Simulation summary

* Bi3Te2Se (P3m1): MACE-MPA-0+D3(BJ) (machine-learned potential) shear modulus (Hill average) 17.96 GPa, Young's modulus (Hill average) 47.16 GPa, elastic constant C11 70.46 GPa, elastic constant C12 26.65 GPa, elastic constant C13 33.17 GPa, elastic constant C33 53.11 GPa
* tetragonal HfO2(1 0 1), film thickness 11.9 Å: r2SCAN electron affinity 2.45 eV [expt.: HfO2 (phase not stated): electron affinity 2.5 eV]
* Cl2 La2 P2 Sr1 (Cc, #9): PBEsol lattice constant a 9.107 Å, lattice constant b 12.62 Å, lattice constant c 7.448 Å
* Ba1 Ga2 In1 Na1 P4 (P-42m, #111): PBE density 3.607 g/cm³, mean distance to the nearest neighbour 2.622 Å, lattice constant a 6.125 Å, lattice constant c 6.607 Å, mean distance from In to its 4 nearest neighbours 2.844 Å, mean distance from Ga to its 4 nearest neighbours 2.579 Å
* Nb1 O8 Ti2 W1 (Immm, #71): SevenNet-l3i5 (machine-learned potential) bulk modulus 197 GPa
* L12 Ni3Pt (Pm-3m, #221), neutral interstitial C atom (C_{i}), Pt-rich environment, 32 atoms per supercell: PET-OMat-S (machine-learned potential) defect formation energy 0.46 eV
* hexagonal GaTe (P63/mmc), sheet, 1 layer: rev-vdW-DF2 calculated smallest direct gap 1.796 eV [expt.: GaTe (P63/mmc): smallest direct gap 1.45 eV (film, optical transmission)]
* Al2 Co1 Cu3(11-20) (R-3m, #166), film thickness 3.9 Å: PBEsol density of states within about 0.2 eV of the Fermi level 0.847 states/eV per atom, largest spin moment on one atom 1.151 μB
* rock-salt MnO: PBE (remark: not the ground state) lattice constant a 4.444 Å, density 5.370 g/cm³, mean distance to the nearest neighbour 2.222 Å, shortest distance between two atoms 2.222 Å [expt.: a = 4.445 Å (rock salt, 299 K, X-ray diffraction), density 5.36 g/cm³ (manganosite)]
* Cd2 Te3 Zn1(11-20) (P3m1, #156), film thickness 6.9 Å: HSE06@PBE ionization potential 5.76 eV
* cassiterite (SnO2), (0 0 1) slab, film thickness 6.4 Å: vdW-DF-cx surface energy 1.89 J/m²
* hcp Zn(10-10) (P6_3/mmc, #194), film thickness 9.2 Å: PET-OMAD-S (machine-learned potential) surface energy 0.70 J/m² [expt.: Zn (P63/mmc): mean surface energy 0.83 J/m² (solid at melting point)]